DFT results

crystal	symmetry	case	method	result	expt.
CuAl5	Pmmn, #59	at 1.5 gigapascals	r2SCAN meta-GGA	length of lattice vector a 2.821 angstrom; lattice constant b 13.70 angstrom; lattice constant c 4.626 angstrom; ρ 3.686 g/cc; average nearest-neighbour interatomic distance 2.673 angstrom; distance from copper to the closest atom in its first coordination shell 2.651 angstrom	-
PdNiGe2	P21/m	-2.25% uniaxial strain along [010]	DFT (PBEsol)	length of lattice vector a 5.572 angstrom; lattice constant b 3.430 angstrom; lattice constant c 6.055 angstrom; ρ 8.909 g/cc; average nearest-neighbour interatomic distance 2.388 angstrom; distance from palladium to the closest atom in its first coordination shell 2.490 angstrom	-
trigonal Te	P3121, #152	-	DFT (PBEsol)	length of lattice vector a 4.304 angstrom; lattice constant c 5.937 angstrom; ρ 6.675 g/cc	a = 4.46 Å (trigonal), density 6.24 g/cm³ (hexagonal-rhombohedral, 293 K)
2H-WSe2	P63/mmc, #194	-1.6% [1-100] uniaxial strain	PBE+D3(BJ)	length of lattice vector a 3.241 angstrom; lattice constant c 12.80 angstrom; ρ 9.656 g/cc; average nearest-neighbour interatomic distance 2.522 angstrom; distance from tungsten to the closest atom in its first coordination shell 2.522 angstrom; longest W bond length in the first coordination shell 2.534 angstrom	unstrained WSe2 (P63/mmc): a = 3.286 Å (synchrotron powder XRD); unstrained WSe2 (hexagonal, P63/mmc): density 9.2 g/cm³ (298 K)
HfCo2	Fd-3m, #227	at 12 gigapascals	DFT-LDA	length of lattice vector a 6.595 angstrom; ρ 13.72 g/cc; average nearest-neighbour interatomic distance 2.466 angstrom; distance from hafnium to the closest atom in its first coordination shell 2.734 angstrom; longest Hf bond length in the first coordination shell 2.856 angstrom; volume change -4.490 %	HfCo2 (C15 Cu2Mg type, Fd-3m) at ambient pressure: a = 6.918 Å
ordered In0.25Ga0.75Te	P3m1, #156	+1.5% [1-100] uniaxial strain	PBE+D3(BJ)	length of lattice vector a 4.182 angstrom; lattice constant c 33.38 angstrom; ρ 5.533 g/cc; average nearest-neighbour interatomic distance 2.631 angstrom; distance from gallium to the closest atom in its first coordination shell 2.445 angstrom; longest Ga bond length in the first coordination shell 2.719 angstrom	-
NbTi3O8	C2/m, #12	(001) in-plane biaxial strain of +2.4%	DFT (PBEsol)	length of lattice vector a 9.537 angstrom; lattice constant b 6.067 angstrom; lattice constant c 4.514 angstrom; ρ 4.635 g/cc; average nearest-neighbour interatomic distance 1.985 angstrom; distance from niobium to the closest atom in its first coordination shell 2.000 angstrom	-
Ga2AlP2As	P3m1	+2% uniaxial strain along [1-100]	DFT (PBEsol)	length of lattice vector a 3.955 angstrom; lattice constant c 9.533 angstrom; ρ 3.951 g/cc; average nearest-neighbour interatomic distance 2.375 angstrom; distance from gallium to the closest atom in its first coordination shell 2.357 angstrom; longest Ga bond length in the first coordination shell 2.450 angstrom	-